Calculations on Mn2AlGe (I4mm) with optPBE-vdW yield a cell volume per atom of 14 Å³/atom. Calculations on CsAlSi (P-6m2) with HSE06 yield a frequency of the lowest Γ-point optical mode (negative values denote imaginary frequencies) of 70.51 cm⁻¹. With r2SCAN, we obtain for NbNiGe (F-43m) a cell volume per atom of 16 Å³/atom. Calculations on In2Bi2Se5 (P-3m1) (-4.5% biaxial strain in the (0001) plane) with SevenNet-0+D3(BJ) (machine-learned potential) yield a cell volume per atom of 26 Å³/atom. Calculations on TiAg3Se4 (P-43m) with PBEsol yield an electronic DOS in a window of about ±0.2 eV centered on the Fermi energy of 0.751 states/eV per atom, a VRH shear modulus G of 6.91 GPa, a VRH Young's modulus of 18.95 GPa, a stiffness matrix element C11 of 45.29 GPa, a stiffness matrix element C12 of 14.12 GPa and a stiffness matrix element C44 of 3.72 GPa. Calculations on CsTlIn2Cl4 (P2/m) with SevenNet-0 (machine-learned potential) yield a cell volume per atom of 36 Å³/atom. Calculations on TiMo3S6Te2 (P3m1) (+1.5% isotropic strain within the (0001) plane) with r2SCAN+D3(BJ) (remark: without LO-TO splitting) yield a highest Γ-point phonon frequency of 434 cm⁻¹. Calculations on weberite-type La3TaO7 (Cmcm) (-1% uniaxial strain parallel to [100]) with PET-OMat-S (machine-learned potential) yield a strain energy of 0.791 meV atom⁻¹ and a longitudinal stress in uniaxial tension (+) or compression (−) of -1.655 GPa. Calculations on SnSi3Ge4 (Pm) with GFN1-xTB (tight binding) (remark: without LO-TO splitting) yield a highest Γ-point phonon frequency of 442 cm⁻¹. Calculations on MnGaP2O8 (C2) with r2SCAN yield a cell volume per atom of 14 Å³/atom. With rVV10, we obtain for HfTiSe2Te2 (P3m1) (-1% isotropic strain within the (0001) plane) a cell volume per atom of 27 Å³/atom. With rVV10, we obtain for Ca2VI6 (P-31m) a cell volume per atom of 38 Å³/atom. Calculations on CGa4Cl6O (R3m) with SevenNet-0+D3(BJ) (machine-learned potential) yield a frequency of the lowest Γ-point optical mode (negative values denote imaginary frequencies) of -64.49 cm⁻¹. Calculations on TaAl (P-6m2) with PBEsol yield an electronic DOS in a window of about ±0.2 eV centered on the Fermi energy of 0.493 states/eV per atom, a mean magnitude of the group velocity on the Fermi surface of 5.896 10⁵ m/s, an intraband plasma frequency ω_p (isotropic average) of 5.606 eV, a bare in-plane plasma frequency ω_p,ab of 6.390 eV, an ω_p ∥ c of 3.552 eV and a directionally averaged resistivity–mean free path product of 10.41 10⁻¹⁶ Ω m². With r2SCAN, we obtain for Heusler Rh2CuSn (Fm-3m) a frequency of the lowest Γ-point optical mode (negative values denote imaginary frequencies) of 171.0 cm⁻¹. Calculations on ordered Sn0.1Ge0.3Si0.6 (I-4m2) with LDA (remark: doubtful: the gap is so narrow that the bands may be inverted) yield a reciprocal of the direction-averaged inverse hole effective mass of 0.171 mₑ. With HSE06@PBE, we obtain for Mg3SeTe2 (I-4m2) a calculated bandgap energy of 3.0 eV. Calculations on FeCo2Sn4 (I4/mmm) with MACE-MPA-0 (machine-learned potential) yield a cell volume per atom of 18 Å³/atom. Calculations on Be3Cd3SeTe5 (P3m1) with PET-MAD-S 1.6 (machine-learned potential) yield a stiffness matrix element C44 of 16.85 GPa, a ν_H of 0.321, a polycrystalline longitudinal sound velocity of 3.609 km s⁻¹, an aggregate shear-wave velocity V_S of 1.853 km s⁻¹ and a θ_D^el of 204.0 K. With HSE06, we obtain for alpha-vanadia (Pmmn) (biaxially strained by +1% in the (001) plane, cell otherwise fixed) a calculated bandgap energy of 3.4 eV. In the lab, unstrained V2O5 (Pmmn) shows a band gap of 2.24 eV (single crystal). With r2SCAN+D3(BJ), we obtain for RaAlInBr6 (R3) a cell volume per atom of 39 Å³/atom. With PBEsol, we obtain for Ti4TaRu3Al2 (P4mm) (remark: without LO-TO splitting) a highest Γ-point phonon frequency of 340 cm⁻¹. With PBEsol on HSE06 bands + SOC, we obtain for HfAuAl (F-43m) (remark: doubtful) a 300 K hole mobility μ_p, avg. over crystal directions of 40.12 cm² V⁻¹ s⁻¹, a μ_p (∥ strained plane, avg., 300 K) of 40.12 cm² V⁻¹ s⁻¹ and a μ_h (300 K, perpendicular to the strained plane) of 40.12 cm² V⁻¹ s⁻¹. Calculations on CdGa4P4S (R3m) with r2SCAN yield a cell volume per atom of 21 Å³/atom. With r2SCAN, we obtain for CoPd2Al3 (P-3m1) a cell volume per atom of 13 Å³/atom. Calculations on ordered Al0.8Ga0.2N (Immm) (-1.2% isotropic strain within the (001) plane) with PBEsol yield a cell volume per atom of 8 Å³/atom. With PBEsol, we obtain for La2AsS (P4/mmm) a θ_D^el of 302.3 K. Calculations on Zr3C2N (I4/mmm) with optB88-vdW yield an enthalpy of formation of -1.5 eV/atom. Calculations on MgZn2O3 (Immm) with HSE06 yield a calculated min. direct gap of 4.232 eV. As measured, MgZn2O3 (alloy, P63mc) has a band gap of 3.99 eV (film, optical transmission). With r2SCAN, we obtain for ZrTiPd (P4/nmm) (+1.6% isotropic strain within the (001) plane) a strain component in the direction normal to (001) of -2.298 %. Calculations on BaPb3Se4 (Cmmm) with PET-MAD-S 1.6 (machine-learned potential) yield a frequency of the lowest Γ-point optical mode (negative values denote imaginary frequencies) of -42.41 cm⁻¹. Calculations on ordered Hf3Te1.5Se0.5 (Amm2) with rVV10 yield a bulk modulus of 52 GPa.